Simulation summary

Q: What does DFT-PBE give for t-hafnium dioxide (+1% biaxial strain in the (110) plane)?
A: The computed bandgap is 4.7 eV.
Experiment gives HfO2 (phase not stated) a band gap of 5.6 eV (approximate, gate dielectric).

Q: What does DFT-HSE06 give for AuAgRbCsCl6 [F-43m]?
A: The computed bandgap is 0.0 eV.

Q: What does HSE06@PBE give for FeSi-type OsSi [P213]?
A: The computed bandgap is 1.1 eV.
In the lab, OsSi (P213) shows a band gap of 0.34 eV (cubic FeSi type, 300 K).

Q: What does PBE+SOC give for CsNaTe [P4/nmm]?
A: The computed bandgap is 1.0 eV.

Task: estimate the DFT-PBE result for VTiSi2 [Pmm2] (+2.4% biaxial strain in the (010) plane).
Answer: computed bandgap 0.0 eV

Task: estimate the HSE06@PBE result for alpha-gallia (+1.5% biaxial strain in the (0001) plane).
Answer: computed bandgap 4.1 eV
When unstrained Ga2O3 (α, corundum, R-3c) is measured, the band gap is 5.1 eV.

Task: estimate the LDA (VWN) result for AlTlSe2 [I4/mcm] (on the lattice of TlGaSe2).
Answer: computed bandgap 0.2 eV

Q: What does optB86b-vdW give for Zn6B2C3O3 [Pmm2]?
A: The computed bandgap is 0.0 eV.

Task: estimate the DFT-PBE result for NaFeAs [P4/nmm] (+2.4% biaxial strain in the (001) plane, other dimensions held).
Answer: computed bandgap 0.0 eV

Task: estimate the DFT-PBE result for Al2Ga3As2Sb3 [R3m].
Answer: computed bandgap 0.0 eV

Task: estimate the PBE0@PBE result for Al2AsSb [R3m].
Answer: computed bandgap 1.7 eV

Q: What does optB88-vdW give for In3Cu [I4/mmm] (on the lattice of AgIn3)?
A: The computed bandgap is 0.0 eV.

Task: estimate the GW (G₀W₀@PBE) result for zinc-blende SnC [F-43m].
Answer: computed bandgap 1.3 eV

Q: What does WC give for InGaTeSe [P2/m] (at 1 GPa)?
A: The computed bandgap is 0.0 eV.

Task: estimate the GW (G₀W₀@PBE) result for cubic SrSnO3 [Pm-3m].
Answer: computed bandgap 3.2 eV
In the lab, SrSnO3 (perovskite, Pnma) shows an optical gap of 4.06 eV.

Q: What does HSE06@PBE give for GaAl4YN6 [P3m1]?
A: The computed bandgap is 3.7 eV.

Task: estimate the DFT-PBEsol result for GaAlCO [P3m1].
Answer: computed bandgap 0.0 eV

Task: estimate the vdW-DF-C09 result for Pb2Li7 [Cmmm] (+0.75% uniaxial strain along [100]).
Answer: computed bandgap 0.0 eV

Task: estimate the DFT-PBE result for palladium disulfide (PdS2) [Pbca].
Answer: computed bandgap 0.0 eV
In experiments on it, the band gap is 0.7 eV.

Q: What does DFT-PBE give for PbGe [P-3m1]?
A: The computed bandgap is 0.0 eV.

Task: estimate the DFT-r2SCAN result for rutile FeF2 [P42/mnm].
Answer: computed bandgap 1.2 eV

Q: What does DFT-PBEsol give for Al4AsN3 [P-43m]?
A: The computed bandgap is 0.0 eV.

Q: What does HSE06@PBE give for Al2Ga5InAs8 [Cm]?
A: The computed bandgap is 0.8 eV.

Task: estimate the GFN1-xTB (tight binding) result for a 2D sheet of WSSe (-1% biaxial strain in its plane).
Answer: computed bandgap 2.2 eV